First-principles data

crystal	symmetry	system	method	remark	result	measured
4H-Ge	P63/mmc	-	optB88-vdW	-	calculated bandgap energy 0.00 eV	-
AlIrF6	R-3	-	GGA-PBEsol	-	C33 108.2 GPa; C44 73.24 GPa; isotropic Poisson ratio (VRH) 0.164; polycrystalline longitudinal sound velocity 4.074 km s⁻¹; polycrystalline transverse sound velocity 2.584 km s⁻¹; elastic-constant Debye temperature TD 375.1 K	-
Ta2K2Se3S	P3m1	-	GGA-PBEsol	-	C13 34.45 GPa; C33 140.6 GPa; C44 41.42 GPa; isotropic Poisson ratio (VRH) 0.234; polycrystalline longitudinal sound velocity 4.346 km s⁻¹; polycrystalline transverse sound velocity 2.563 km s⁻¹	-
GaPtCr	P3m1	-	r²SCAN	-	atomic volume 15.0 Å³/atom	-
Hg3STe2	P3m1	-	GAM	without LO-TO splitting	top zone-centre optical mode 217 cm-1	-
FeCo4Ni2	R3m	-1.5% biaxial strain in the (0001) plane	PBEsol+DMFT	-	maximum dynamically screened moment of a d shell in the paramagnetic state 1.139 Bohr magnetons; instantaneous d-shell moment (maximum over sites) 2.122 Bohr magnetons; quasiparticle mass enhancement 2.096	-
Pb3Sb2O8	C2/m	-1.5% isotropic strain within the (001) plane	rev-vdW-DF2	-	hole effective mass (harmonic mean over directions) 1.517 m0; E_strain 1.548 meV/atom; average in-plane stress (tensile positive) -0.867 GPa	-
Co5Pd4Fe4	I4/m	-	EAM (force field)	-	atomic volume 12.6 Å³/atom	-
Bi2ZrTi3P2	P-3m1	ordered, space group P3m1, 4% unlike pairs	r2SCAN-L	doubtful: a label or description may not fit the structure that was computed	N(E) within ~0.4 eV of EF 0.523 states/eV per atom	-
Ru3CoMn2Ca3As6	F222	-	MACE-MPA-0 (machine-learned potential)	-	bulk modulus 65 GPa	-
AgNiPt4	P4/mmm	↑↓↑↓ spin stacking of (100) planes	r²SCAN	-	magnetization M 0.00 μB per atom	-
Au4Ag2Cd3	C2/m	-	PET-OMAD-S (machine-learned potential)	-	atomic volume 18.0 Å³/atom	-
BaMgAg2Nb2O8	P-3	on the lattice of BaMgAg2As2O8	GGA-PBEsol	-	bulk modulus 119 GPa	-
Ta2SrCa3O9	P-3m1	-	MS1	-	atomic volume 15.2 Å³/atom	-
Ag5MgP	P4/mmm	-	MS-B86bl	-	calculated bandgap energy 0.00 eV	-
GaNi3Co4	I4/mmm	-	MS1	-	N(E) within ~0.2 eV of EF 0.565 states/eV per atom; spin polarization near the Fermi level -35.65 %; maximum local spin moment 1.802 Bohr magnetons	-
Hf3Se5Te	R3	-	vdW-DF-cx	-	calculated bandgap energy 0.33 eV	-
rhombohedral ErOF	-	-1% isotropic strain within the (0001) plane	PET-OMat-S (machine-learned potential)	-	E_strain 2.019 meV/atom; average in-plane stress (tensile positive) -2.523 GPa	-
2H-MoS2	P6_3/mmc	at p = 2 GPa	r2SCAN+rVV10	-	volumetric mass density 5.099 g/cm^3; mean nearest-neighbour distance 2.397 Å; minimum distance from Mo to any other atom 2.397 Å	MoS2 (molybdenite, P63/mmc) at ambient pressure: density = 5.05 g/cm³
N-Nb2O5	C2/m	-	PET-MAD-S 1.6 (machine-learned potential)	-	atomic volume 14.1 Å³/atom	Nb2O5 (C2/c): volume = 11.91 Å³/atom (diffraction)
Ge5H10N2Te2	C2/c	at 6 GPa	sX-LDA	-	calculated bandgap energy 2.22 eV	-
MnCeOTe2	C2/m	-	GGA-PBEsol	-	N(E) within ~0.2 eV of EF 1.804 states/eV per atom; spin polarization near the Fermi level 54.48 %; maximum local spin moment 3.905 Bohr magnetons	-
InAl2As3	Cmc2_1	ε_[001] = -1.5%, uniaxial	sX-LDA	-	calculated direct gap Eg,dir 1.627 eV	-
Au2CdSiS3Se	Cm	-	HSE	-	calculated bandgap energy 1.61 eV	-
YLuAl2O6	P-3m1	-	PBE0-1/3	-	onset of the high-absorption region (α ≥ 10/μm) 8.234 eV; reflectivity R(λ = 589 nm) 7.645 %; refractive index at a wavelength of 589 nm 1.764; k (589 nm) 0.000; refractive index at a wavelength of 193 nm 1.952; k (193 nm) 0.000	-
Ga4N2PAs	P3m1	ordered, space group P3m1, 40% unlike pairs	HSE	-	N(E) within ~0.4 eV of EF 0.046 states/eV per atom	-
As2SeO6	Ccce	-	GGA-PBEsol	-	hole effective mass (harmonic mean over directions) 0.885 m0; median of the optical transition energies 5.198 eV	-
BiAlO3	C2/m	+2% isotropic strain within the (001) plane	r²SCAN	-	median of the optical transition energies 6.955 eV; E_strain 4.781 meV/atom; average in-plane stress (tensile positive) 3.451 GPa	-
AlW5N6	P3m1	-	GGA-PBEsol	-	lowest ω_opt(Γ) (< 0 if imaginary) 38.12 cm-1	-
Hf2La2O5Se2	I4/mmm	-	HSE	-	calculated bandgap energy 2.82 eV	-
Al5Cu3NiIr	P4mm	-	HSE	-	formation energy per atom -0.51 eV/atom	-
Cd4MgS3Te2	R3m	ε_[0001] = -3%, uniaxial	HSE	-	calculated direct gap Eg,dir 1.190 eV; E_strain 5.287 meV/atom; uniaxial tensile stress (negative in compression) -1.829 GPa	-